| formula | space group | system | experiment | method | remark | result |
|---|---|---|---|---|---|---|
| AgMg2AlS4 | Pmn21 | - | - | DFT-HSE06 | - | theoretical least direct gap 3.88 eV |
| Be3Ti | R-3m, #166 | - | - | DFT-PBE | - | bulk modulus 127 GPa |
| AlCoBO4 | I-4, #82 | - | - | r2SCAN+U | - | largest atomic moment 2.55 μB; magnetisation 0.00 T; lead of parallel spins over the best other order -2 meV per magnetic atom |
| GaBe3Fe2 | R-3m, #166 | - | - | DFT-r2SCAN | - | net moment 0.83 μB/atom |
| sodium iodide | F-43m, #216 | - | NaI (Fm-3m): formation enthalpy -288 kJ/mol (298 K) | DFT-HSE06 | - | energy of formation -1.36 eV/atom |
| Ta4TeBr | P4mm, #99 | - | - | r2SCAN+rVV10 | - | energy of formation -0.17 eV/atom |
| NiRb2P2 | Cmcm, #63 | - | - | DFT-HSE06 | - | theoretical band gap 0.00 eV |
| La2GaAlO6 | R-3 | - | - | DFT-PBE | - | net moment 0.00 μB/atom |
| RbFeIO6 | P312 | - | - | a learned potential, which relaxed it where DFT didn't | - | volume, as a learned potential alone relaxes it 15.10 Å³ per atom; formation energy, as a learned potential alone relaxes it -1.008 eV per atom; energy above rivals, as a learned potential alone relaxes it 80 meV per atom |
| PdPb2Br6 | P2_1/c, #14 | - | - | r2SCAN+rVV10 | - | net moment 0.00 μB/atom |
| Co2La | P6/mmm, #191 | - | - | DFT-r2SCAN | - | density 7.19 g/cm³; cohesive energy 4.46 eV/atom; states at Fermi level 0.275 per eV per atom |
| Co7Ce3P5 | I-4m2, #119 | - | - | DFT-PBE | - | volume 14.4 Å³/atom |
| Mn3K4F11 | Pm, #6 | - | - | r2SCAN+U | - | volume 15.9 Å³/atom |
| Rh4Co3Fe | Im-3m, #229 | - | - | DFT-PBE | - | energy of formation 0.12 eV/atom |
| ScCu3GeSe4 | P-43m, #215 | - | - | DFT-r2SCAN | - | theoretical least direct gap 1.42 eV |
| V2TiB2C | Cmmm, #65 | - | - | DFT-r2SCAN | - | density 5.33 g/cm³; energy above competing phases 43 meV/atom; cohesive energy 6.57 eV/atom; states at Fermi level 0.29 per eV per atom |
| OsNa3O5 | P3_121, #152 | - | - | DFT-r2SCAN | - | theoretical band gap 0.70 eV |
| VN2Cl2 | Immm | - | - | r2SCAN+rVV10 | - | largest atomic moment 1.83 μB; magnetisation 0.00 T; lead of parallel spins over the best other order -130 meV per magnetic atom |
| cesium sulfide | P6_3/mmc, #194 | - | - | DFT-HSE06 | - | theoretical least direct gap 3.33 eV |
| NdC4SeBr | Pm, #6 | - | - | r2SCAN+rVV10 | 4f moments left out | net moment 0.00 μB/atom |
| NiDy2KO5 | Immm, #71 | - | - | r2SCAN+U | 4f levels left out | theoretical band gap 0.00 eV |
| L12 zirconium trialuminide | - | - | ZrAl3 (D023 tetragonal (tI16), I4/mmm): formation enthalpy -206.4 kJ/mol, or -0.5348 eV/atom (298 K, solution calorimetry in liquid Al) | DFT-PBE | - | energy of formation -0.46 eV/atom |
| FeS2 | R-3m | no spin | FeS2 (pyrite, Pa-3): formation enthalpy -177.8 kJ/mol, or -0.6143 eV/atom (298 K) | DFT-PBE | - | energy of formation -0.30 eV/atom |
| NiAs-type chromium monotelluride | - | - | volume 21.31 Å³/atom (diffraction) | DFT-PBE | - | volume 23.2 Å³/atom |